DFT results

Within r2SCAN+rVV10, a (111)-oriented surface of BaSeS (Cc) is found to have a surface energy of 0.43 J/m².
Within r2SCAN meta-GGA, Ba2Zn(BO3)2 (R-3m) is found to have a volumetric mass density of 5.53 g/cc, an energy relative to competing phases of 22 meV/atom and an E$_{coh}$ per atom of 5.90 eV atom⁻¹.
In the lab, Zr2La2O7 (Fd-3m) shows a volume of 14.26 Å³/atom (diffraction). Zr$_2$La$_2$O$_7$ (Fd$\bar{3}$m) was studied in PBEsol, at 300 K with vibrations, where its PBEsol volume at 300 K including vibrational effects equals 14.24 Å3/atom.
Within VASP (HSE06 single points, Freysoldt), Sn-doped HfO$_2$ (isolated dopant, Δμ(O) = −1 eV) (remark: Fermi level 2 eV below the conduction edge) is found to have an E$_{form}$ of 0.600 eV.
Within r2SCAN meta-GGA, MgCaF$_4$ (C2/c) is found to have a V/N of 12.2 Å3/atom.
Pb$_4$Pt (P4/nbm) was studied in DFT (PBE), where its E$_f$ equals -0.12 eV atom⁻¹.
the Ca dopant in Al$_9$Ga$_{27}$N$_{36}$ was studied in VASP (PBE+U), where its level position in the gap, E$_t$ − E$_{VBM}$ equals 0.8627 eV, its activation energy for hole capture equals 0.0798 eV, its log₁₀ C$_p$ equals -6.21 cm³/s and its radiative capture coefficient for electrons equals 0.175 10⁻¹³ cm³/s.
Within our DFT code (r2SCAN), Cu2O, doped with 10^16.6 cm⁻³ Mg, grown at 880 °C with anion share 1 and 10^−1 bar of hydrogen, annealed at 700 °C (remark: hydrogen from H2 or its compound with the anion, whichever gives it the lower chemical potential) is found to have a common logarithm of the number of holes per cubic centimeter of 20.26 and an acceptor binding energy of 0.145 eV.
Within r2SCAN+rVV10, a (105)-oriented surface of Pd$_2$YP$_2$ (I4/mmm) is found to have a surface energy of 1.20 J/m².
Within VASP (PBEsol), magnesium-doped CuScO$_2$ with a dopant concentration of 10^18 cm⁻³, annealed at 925 °C after growth at 1100 °C, an anion share of 0.53, a copper share of 1 and a hydrogen partial pressure of 10^−1.5 bar (remark: hydrogen from H2 or its compound with the anion, whichever gives it the lower chemical potential) is found to have an acceptor binding energy of 0.256 eV.
Experiment gives PtCs2Br6 (Fm-3m) an optical gap of 1.88 eV (powder). vacancy-ordered double perovskite PtCs$_2$Br$_6$ (Fm$\bar{3}$m) was studied in HSE06 hybrid DFT, where its calculated energy band gap equals 2.26 eV.
Within r2SCAN meta-GGA, the (001) surface of TaPt5Si (P4/mmm) (remark: on (001), nearest to Pt) is found to have a r2SCAN activation energy for H$_2$ dissociation from the gas phase of 0.67 eV, a transition-state energy E$_{TS}$ for dissociative adsorption of H$_2$ (r²SCAN) of 0.67 eV and an E$_{ads}$(dissociated H$_2$, adjacent fragments, r2SCAN) of -0.12 eV.